First-principles data

Task: estimate the MACE-MPA-0+D3(BJ) (machine-learned potential) result for Ga3As2Sb (space group Imm2) (-3% biaxial strain in the (100) plane, other dimensions held) (remark: without LO-TO splitting).
Answer: highest zone-center phonon frequency 282 cm-1

Q: What does PET-OMat-S (machine-learned potential) give for rhombohedral Ga2Pt4MnRe (space group R-3m) (remark: without LO-TO splitting)?
A: The highest zone-center phonon frequency is 247 cm-1.

Task: estimate the DFT-PBEsol result for cubic MgCu (space group Pm-3m) ([001]–[110] shear strain: +0.75%) (remark: without LO-TO splitting).
Answer: highest zone-center phonon frequency 248 cm-1

Task: estimate the PET-MAD-S 1.6 (machine-learned potential) result for hexagonal Pb2Ir3La (space group P6/mmm) (remark: without LO-TO splitting).
Answer: highest zone-center phonon frequency 198 cm-1

Q: What does PET-MAD-S 1.6 (machine-learned potential) give for Cu2ZnHfSe4 (space group I-42m) (remark: without LO-TO splitting)?
A: The highest zone-center phonon frequency is 236 cm-1.

Q: What does DFT-r2SCAN give for tetragonal ordered In0.5Ga0.5Te (space group I4/mcm) (remark: without LO-TO splitting)?
A: The highest zone-center phonon frequency is 226 cm-1.

Task: estimate the PET-OMat-S (machine-learned potential) result for Ca3Ag3P2As (space group P-6) (remark: without LO-TO splitting).
Answer: highest zone-center phonon frequency 241 cm-1

Task: estimate the EAM (force field) result for CuNi3 (space group Pm-3m) (at 8 GPa) (remark: without LO-TO splitting).
Answer: highest zone-center phonon frequency 335 cm-1

Task: estimate the Stillinger-Weber (force field) result for hexagonal ordered Hg0.5Zn0.5S (space group P63mc) (remark: without LO-TO splitting).
Answer: highest zone-center phonon frequency 450 cm-1

Q: What does DFT (LDA) give for cubic AuLi3 (space group Fm-3m) (remark: without LO-TO splitting)?
A: The highest zone-center phonon frequency is 420 cm-1.

Q: What does DFT-PBE give for NiAs-type BaO ((0001) biaxial strain, ε∥ = +1%, ε⊥ = 0) (remark: without LO-TO splitting)?
A: The highest zone-center phonon frequency is 404 cm-1.
In experiments on unstrained BaO (Fm-3m), the highest zone-centre phonon is 146 cm⁻¹ (infrared TO mode).

Q: What does DFT (LDA) give for trigonal Ga2CS (space group P3m1) (remark: without LO-TO splitting)?
A: The highest zone-center phonon frequency is 641 cm-1.